Task: estimate the PET-MAD-S 1.6+D3(BJ) (machine-learned potential) result for InBNP (P3m1).
Answer: shear modulus (Hill average) 57.10 GPa, Young's modulus (Hill average) 150.7 GPa, elastic constant C11 253.8 GPa, elastic constant C12 74.77 GPa, elastic constant C13 60.80 GPa and elastic constant C33 366.1 GPa

Q: What does r2SCAN meta-GGA give for NiCoFe4 (Amm2)?
A: The net moment is 2.3 μB per atom.

Task: estimate the DFT-LDA result for ScCsF4 (I-4m2).
Answer: hole mass (harmonic mean over directions) 4.629 m_e

Task: estimate the r2SCAN meta-GGA result for GeSiO4 (P2) (-1.5% uniaxial strain along [001], other dimensions held) (remark: doubtful).
Answer: hole mass (harmonic mean over directions) 4.558 m_e

Task: estimate the DFT-LDA result for PbTaCSn (P3m1).
Answer: density of states within about 0.4 eV of the Fermi level 0.576 states/eV per atom

Task: estimate the DFT (PBE) result for a sheet of HfSe2 (remark: without LO-TO splitting).
Answer: top optical phonon 226 cm⁻¹

Q: What does DFT-LDA give for Ba2ZrTiO6 (P4/mmm) (+1% biaxial strain in the (100) plane) (remark: doubtful)?
A: The hole mass (harmonic mean over directions) is 1.270 m_e.

Q: What does DFT-LDA give for iron (Fm-3m) (+0.8% biaxial strain in the (001) plane) (remark: doubtful)?
A: The computed band gap is 0.0 eV.
Experiment gives unstrained Fe (phase not stated) a band gap of 0 eV (a metal, no gap).

Q: What does PET-OMat-S (machine-learned potential) give for Ni5Pt4Fe2Mn (Pmmm)?
A: The energy of formation is -0.2 eV per atom.

Task: estimate the HSE06 hybrid DFT result for TlBiSSe (C2/m).
Answer: computed smallest direct gap 0.798 eV
When TlBiSSe (trigonal layered, hexagonal setting, S/Se disordered, R-3m) is measured, the band gap is 0.03 eV (2 K, infrared magneto-transmission).

Task: estimate the PET-OMat-S (machine-learned potential) result for Zr3C2N (P-31m).
Answer: volume 13 Å³ per atom

Q: What does WC give for KLaTi2O6 (Cm)?
A: The computed band gap is 2.1 eV.

Q: What does DFT (PBEsol) give for lead scandium niobate (Pmm2)?
A: The density is 7.887 g/cm³, the mean distance to the nearest neighbour is 2.038 Å, the lattice constant a is 4.002 Å, the lattice constant b is 8.060 Å, the lattice constant c is 4.232 Å and the mean distance from the Pb site to its 12 nearest neighbours is 2.908 Å.

Q: What does DFT (PBE) give for MgCNi3 (Pm-3m) (at 6 GPa)?
A: The lattice constant a is 3.779 Å, the density is 6.536 g/cm³, the mean distance to the nearest neighbour is 2.046 Å, the shortest distance from Ni to its first shell of neighbours is 1.889 Å, the longest distance from Ni to its first shell of neighbours is 1.889 Å and the change in volume is -3.165 %.
When MgCNi3 (Pm-3m) at ambient pressure is measured, a = 3.812 Å (powder).

Task: estimate the DFT (PBE) result for Zr3CN2 (C2/m) (+2% uniaxial strain along [100]).
Answer: lattice constant a 17.35 Å, lattice constant b 3.265 Å, lattice constant c 5.657 Å, density 6.909 g/cm³, mean distance to the nearest neighbour 2.305 Å and shortest distance from C to its first shell of neighbours 2.293 Å

Q: What does DFT (PBEsol) give for half-Heusler NiZrGe (remark: doubtful)?
A: The static permittivity is 25.

Q: What does r²SCAN+rVV10 give for LiCsH4SO5 (Cm) (+3% biaxial strain in the (001) plane, other dimensions held)?
A: The computed band gap is 4.4 eV.

Q: What does r2SCAN meta-GGA give for Ge3Si5 (R3m)?
A: The computed smallest direct gap is 1.341 eV.

Task: estimate the DFT (PBEsol) result for Ag4Sc (I4/m) (at 8 GPa).
Answer: volume 16 Å³ per atom
Experiment gives Ag4Sc (I4/m) at ambient pressure a volume of 17.58 Å³/atom (diffraction).

Task: estimate the DFT-LDA result for Pb3SSe2 (Immm) (remark: doubtful: it includes the strain energy of another functional's geometry).
Answer: energy of formation -0.6 eV per atom

Q: What does r²SCAN+rVV10 give for 1T-vanadium disulfide (P-3m1)?
A: The net moment is 0.3 μB per atom.

Q: What does GW (G0W0 from PBE) give for lead metastannate (Amm2)?
A: The computed smallest direct gap is 3.024 eV.
As measured, PbSnO3 (Fd-3m) has a band gap of 2.8 eV (powder, UV-vis diffuse reflectance).

Q: What does DFT (PBEsol) give for manganese(II) selenide (P6_3/mmc) (remark: not the ground state)?
A: The density is 6.440 g/cm³, the mean distance to the nearest neighbour is 2.589 Å, the lattice constant a is 3.761 Å, the lattice constant c is 5.636 Å and the mean distance from the Mn site to its 6 nearest neighbours is 2.589 Å.
As measured, MnSe (Fm-3m) has a density of 5.59 g/cm³.

Q: What does TPSS give for Na2SnCl6 (Fm-3m)?
A: The mean electron mass is 0.49 electron masses.

Task: estimate the DFT (PBEsol) result for AlLuLa2O6 (P4/mmm).
Answer: volume 13 Å³ per atom

Task: estimate the DFT (PBEsol) result for sigma-phase AlTa2 (at 2.5 GPa).
Answer: computed band gap 0.0 eV
As measured, AlTa2 (P42/mnm) at ambient pressure has a band gap of 0 eV (metallic, no gap).

Task: estimate the DFT (PBEsol) result for Ga2InSc3N6 (Cm) (+1.5% biaxial strain in the (001) plane).
Answer: lattice constant a 16.36 Å, lattice constant b 3.197 Å, lattice constant c 5.377 Å, density 5.973 g/cm³, mean distance to the nearest neighbour 2.134 Å and shortest distance from Ga to its first shell of neighbours 2.068 Å

Task: estimate the DFT (PBE) result for δ-V2O5 (C2/c).
Answer: density 4.067 g/cm³, mean distance to the nearest neighbour 1.707 Å, lattice constant a 11.97 Å, lattice constant b 4.701 Å, lattice constant c 5.425 Å and β of the conventional cell 103.3 °
When it is measured, a = 11.972, b = 4.702, c = 5.325 Å (powder, X-ray diffraction, on the paper's own axes). When V2O5 (orthorhombic, Pmmn) is measured, the density is 3.35 g/cm³.

Q: What does DFT (PBEsol) give for W2HgMgO8 (P2)?
A: The computed band gap is 2.4 eV.

Q: What does rVV10 give for TiPdS4 (P2/m)?
A: The volume is 19 Å³ per atom.

Q: What does revPBE give for rock-salt NaCl (Fm-3m) (+1% uniaxial strain along [001])?
A: The volume is 25 Å³ per atom.
When unstrained NaCl (Fm-3m) is measured, the volume is 22.19 Å³/atom (diffraction).

Q: What does optB88-vdW give for Mo2W2Ge3Si5 (Pm)?
A: The density of states within about 0.4 eV of the Fermi level is 0.193 states/eV per atom.